## TiNiSi-type MnCoGe
DFT-PBEsol results
net magnetization: 1.20 Bohr magnetons per atom
observed: saturation moment per atom 1.287 μB (orthorhombic TiNiSi-type, literature measurement)

## Sr2FeTaO6 (space group #14), (010) face, 11.2 Å thin film
DFT-r2SCAN results
remark: not the ground state
net magnetization: 0.50 Bohr magnetons per atom

## Mg2NiO3 (space group #164), (11-20) face, 8.9 Å thin film
MS-PBEl results
net magnetization: 0.33 Bohr magnetons per atom

## VSnPt2Se8 (space group #12), two-dimensional crystal, N = 2 layers
DFT (LDA) results
net magnetization: 0.08 Bohr magnetons per atom